Q: What does HSE06+D3 give for GaScS2 [R-3m, no. 166]?
A: The average volume per atom is 20.0 Å³/atom.

Task: estimate the r2SCAN result for SnMgNd [Pnma, no. 62].
Answer: average volume per atom 27.0 Å³/atom

Task: estimate the r2SCAN result for Bi2ScO4Br [P4/mmm].
Answer: average volume per atom 16.5 Å³/atom

Task: estimate the r2SCAN result for lithium metahafnate [C2/c, no. 15].
Answer: average volume per atom 9.9 Å³/atom

Task: estimate the r2SCAN result for KAlSi [P4/nmm].
Answer: average volume per atom 24.9 Å³/atom

Experiment gives SnCa3O (Pm-3m) a volume of 22.59 Å³/atom (diffraction).
Q: What does r2SCAN give for antiperovskite SnCa3O?
A: The average volume per atom is 22.4 Å³/atom.

In the lab, InPO4 (Cmcm) shows a volume of 11.75 Å³/atom (diffraction).
Q: What does r2SCAN give for CrVO4-type InPO4 [Cmcm]?
A: The average volume per atom is 12.2 Å³/atom.

Q: What does r2SCAN give for LaNiBC [P4/nmm]?
A: The average volume per atom is 13.9 Å³/atom.

Q: What does r2SCAN+rVV10 give for Th2La3C3 [R-3m, no. 166]?
A: The average volume per atom is 25.0 Å³/atom.

Task: estimate the r2SCAN+rVV10 result for Ir4Ca3Ge4 [I-43m, no. 217].
Answer: average volume per atom 19.6 Å³/atom

Q: What does r2SCAN give for Cr2MgTe3 [P63/mmc, no. 194]?
A: The average volume per atom is 24.6 Å³/atom.

Q: What does r2SCAN give for GdK3O3 [C2/m, no. 12]?
A: The average volume per atom is 21.7 Å³/atom.